Simulation summary

Q: What does r²SCAN give for Mn₂CoSn₃ (space group Cmmm)?
A: The formation energy is -0.04 eV/atom.

Task: estimate the HSE result for Li₂W₂O₇ (space group P1̄).
Answer: εs 9.3
Experiment gives Li2W2O7 (P-1) a static permittivity of 12.2 (polycrystal, 94.1% dense, microwave measurement at 9.8 GHz).

Task: estimate the r2SCAN+DMFT at 600 K with a fixed double counting, paramagnetic, with an assumed rate for phonons result for Mn3GaC (space group Pm-3m).
Answer: ρ_DMFT(600 K) 195 micro-ohm cm and thermopower S (DMFT, PM phase, 600 K) 4 μV K⁻¹

Q: What does r2SCAN, Reuss's bound at 300 K give for ordered Mg₀.₈Zn₀.₂Se (space group R3m)?
A: The Reuss bulk modulus KR at 300 K (r2SCAN) is 50.7 GPa.

Q: What does r²SCAN give for AlSnO₃ (space group P3̄1m)?
A: The ρ is 4.66 g/cm³, the formation energy with respect to competing phases is 122 meV/atom and the E_coh per atom is 5.45 eV/atom.

Q: What does r²SCAN give for tetragonal zircon BiVO4 (space group I41/amd)?
A: The maximum zone-center phonon frequency without the nonanalytic correction is 877 cm^-1, the frequency of the most intense Raman mode in the 120–400 cm⁻¹ range is 362 cm^-1, the Raman efficiency of the most intense line between 120 and 400 cm⁻¹ is 861.4 10⁻⁹ per cm and steradian, the Raman area ratio A_peak/A_total (strongest peak within 120–400 cm⁻¹ over full spectrum) is 27 % and the total Raman efficiency S_tot in the 120–400 cm⁻¹ window without LO lines is 1186.0 10⁻⁹ per cm and steradian.
In experiments on it, the highest zone-centre phonon is 858 cm⁻¹ (Raman).

Q: What does r2SCAN+rVV10 give for GeSiTe₃ (space group C2/m)?
A: The mean atomic volume is 31.4 Å³ per atom.

Task: estimate the ensemble Monte Carlo (on r2SCAN's valleys corrected by HSE06) result for chalcopyrite AgAlSe₂.
Answer: relative decrease in electron velocity between the peak-velocity field and twice that field 30 %, peak drift velocity vp of electrons 2.00 10⁷ cm/s, electric field to reach 90% of the maximum electron drift velocity 30 kV/cm, longitudinal electron mobility (∥ E, Monte Carlo) 800 cm²/Vs, field strength at which the electron drift velocity vd peaks 39 kV/cm and average energy per electron in an electric field of 100 kV/cm 0.969 eV